Calculated properties

Q: What does r2SCAN give for Cu3Mn2O3F3 (P1)?
A: The volume per atom is 13.0 A^3/atom.

Q: What does r2SCAN+U give for Li3MnO2F2 (Cmmm)?
A: The volume per atom is 8.7 A^3/atom.

Q: What does r2SCAN give for TiBeGe (Pnma)?
A: The volume per atom is 13.0 A^3/atom.

Task: estimate the r2SCAN+rVV10 result for Sr(ClO4)2 (Fddd).
Answer: volume per atom 12.3 A^3/atom
Measurements on Sr(ClO4)2 (Pbca) find a volume of 14.79 Å³/atom (298 K, diffraction).

Task: estimate the PBE result for CsH4IF4 (I-42m).
Answer: volume per atom 27.8 A^3/atom

Task: estimate the r2SCAN result for BaSr2As2 (P-3m1).
Answer: volume per atom 36.5 A^3/atom

Q: What does r2SCAN+U give for Y2ZnFeO6 (P21/c)?
A: The volume per atom is 11.2 A^3/atom.

Task: estimate the BEEF-vdW result for CaBr2F8 (P4/mcc).
Answer: volume per atom 18.6 A^3/atom